Formula  Space group  Case  Method  Result  experiment
CsKPtH2  R3m, rhombohedral  -  DFT-PBEsol  calculated smallest direct gap 2.532 eV  -
InAl4SbAs4  R3m, rhombohedral  -  DFT-r2SCAN  calculated smallest direct gap 1.063 eV  -
PdNiGe  P4/nmm, tetragonal  under uniaxial strain of +0.5% in the [110] direction  DFT-r2SCAN  lowest optical phonon at the zone centre (negative if imaginary) 97.99 cm⁻¹  -
Ta4W  R-3m  -  MACE-MPA-0 (machine-learned potential)  lowest optical phonon at the zone centre (negative if imaginary) 115.0 cm⁻¹  -
InB3As2Sb2  R3m, rhombohedral  -  DFT-PBEsol  lowest optical phonon at the zone centre (negative if imaginary) 40.05 cm⁻¹  -
CaScZnGa  F-43m, cubic  -  r²SCAN+SOC  density of states within about 0.2 eV of the Fermi level 0.460 states/eV per atom  -
CF-type calcium monoaluminate  -  -  DFT-PBEsol  volume 9.4 Å³ per atom  CaAl2O4 (P21/c): volume 12.73 Å³/atom (diffraction)
Ga3AlNSb3  Pm, monoclinic  -  DFT-r2SCAN  mean distance from Sb to its 4 nearest neighbours 2.639 Å  -